DFT results

compound, symmetry, system, method, work function [eV], experiment
NaAuSn (011) surface, Pnma, -, r²SCAN, 3.15, -
BaPdP (10-12) surface, P6_3/mmc, -, r²SCAN, 3.25, -
ZrGa2 (001) surface, I4/mmm, -, r²SCAN, 4.00, -
Li2PtSb, F-43m, (110) surface, r²SCAN, 4.10, -
PaTe (210) surface, Pm-3m, -, r2SCAN+rVV10, 3.57, -
SrMo2N3 (001) surface, C2/m, -, r2SCAN+rVV10, 1.67, -
ZrIr3Pt2Al2 (114) surface, P4/mmm, -, r²SCAN, 5.04, -
ThPt2 (001) surface, I4/mmm, -, r²SCAN, 3.59, -
Hf2Ni (101) surface, I4/mcm, without spin polarization, r2SCAN+rVV10, 3.78, -
Sr2Ce4Rh11 (0001) surface, P-3m1, -, GGA-PBE, 2.06, -
LiPt (10-12) surface, P6_3/mmc, -, GGA-PBE, 4.05, -
SrGa4 (112) surface, I4/mmm, -, GGA-PBE, 3.72, -
B2 YIn (110) surface, -, -, GGA-PBE, 3.64, -
KRhGe, Pnma, (101) surface, r²SCAN, 2.57, -
HfW2Au, P4/nmm, (001) surface, r2SCAN+rVV10, 4.94, -
ThPa3As (001) surface, I4/mmm, -, r²SCAN, 2.76, -
TiB, Pnma, (001) surface, r²SCAN, 3.52, -
ThRhSi3 (100) surface, I4mm, -, r²SCAN, 3.93, -
MgNi2 (111) surface, Fd-3m, -, r²SCAN, 3.43, -
BaBi3, Pm-3m, (100) surface, r2SCAN+rVV10, 4.10, -
Ta9P, P4/nmm, (001) surface, r2SCAN+rVV10, 4.96, -
NbAsSe2 (0001) surface, R-3m, -, r²SCAN, 5.58, -
α-Pt2Si (112) surface, -, -, r2SCAN+rVV10, 5.31, Pt2Si (I4/mmm): work function = 5.17 eV (photoemission in ultrahigh vacuum)
PtBe, Cmcm, (010) surface, GGA-PBE, 5.46, -